Calculated properties

Task: estimate the DFT (r2SCAN) result for Pb2Zn2S3Se in R3m.
Answer: hole mass (harmonic mean over directions) 0.762 m_e

Q: What does DFT (PBEsol) give for BaPtAu4 in Cmmm?
A: The density of states within about 0.4 eV of the Fermi level is 0.294 states/eV per atom, the shear modulus (Hill average) is 44.68 GPa, the Young's modulus (Hill average) is 119.0 GPa, the highest zone-centre vibration of the computed cell is 181.0 cm⁻¹, the energy of mixing from BaPt5 and BaAu5 in the P6/mmm structure is -37.56 meV/atom and the Poisson's ratio (Hill average) is 0.332.

Q: What does DFT (r2SCAN) give for CsHgBrCl2 in P21/m?
A: The highest zone-centre vibration of the computed cell is 263.7 cm⁻¹.

Q: What does SCAN give for ZnZr3 in Pmmn?
A: The density of states within about 0.2 eV of the Fermi level is 0.937 states/eV per atom.

Task: estimate the SevenNet-l3i5 (machine-learned potential) result for CuCd2GaSe4 in I-4 (-3.6% biaxial strain in the (110) plane).
Answer: lowest optical phonon at the zone centre (negative if imaginary) 43.40 cm⁻¹

In the lab, B (R-3m) shows a volume of 7.32 Å³/atom (diffraction).
Q: What does DFT (r2SCAN) give for α-B in R-3m?
A: The volume is 7 Å³/atom.

Q: What does optB88-vdW give for niobium digermanide (NbGe2) in I4/mmm?
A: The elastic constant C13 is 61.44 GPa, the elastic constant C33 is 257.3 GPa, the elastic constant C44 is 124.8 GPa, the Poisson's ratio (Hill average) is 0.183, the longitudinal speed of sound in a polycrystal is 5.756 km/s and the transverse speed of sound in a polycrystal is 3.585 km/s.

Q: What does MACE-MPA-0 (machine-learned potential) give for HfTiAg in P4/nmm?
A: The formation energy is -0.1 eV/atom.

Task: estimate the DFT (r2SCAN) result for Cd2SnO4 in Pbam (+2.25% uniaxial strain along [001], other dimensions held).
Answer: energy relative to the unstrained cell 5.400 meV/atom and uniaxial stress, positive in tension 5.913 GPa

Task: estimate the r2SCAN-L result for SrLaCdIn in F-43m.
Answer: formation energy -0.5 eV/atom

Q: What does PET-MAD-S 1.6 (machine-learned potential) give for Al2SnSe in I-42d?
A: The elastic constant C44 is 33.00 GPa, the Poisson's ratio (Hill average) is 0.287, the longitudinal speed of sound in a polycrystal is 4.675 km/s, the transverse speed of sound in a polycrystal is 2.554 km/s and the elastic Debye temperature is 283.7 K.

Task: estimate the PBEsol+DMFT result for YRu2GeP in I4mm.
Answer: largest lasting moment of a d shell in the paramagnet 0.071 μB, largest instantaneous moment of a d shell 1.441 μB and mass enhancement of the quasiparticles 1.070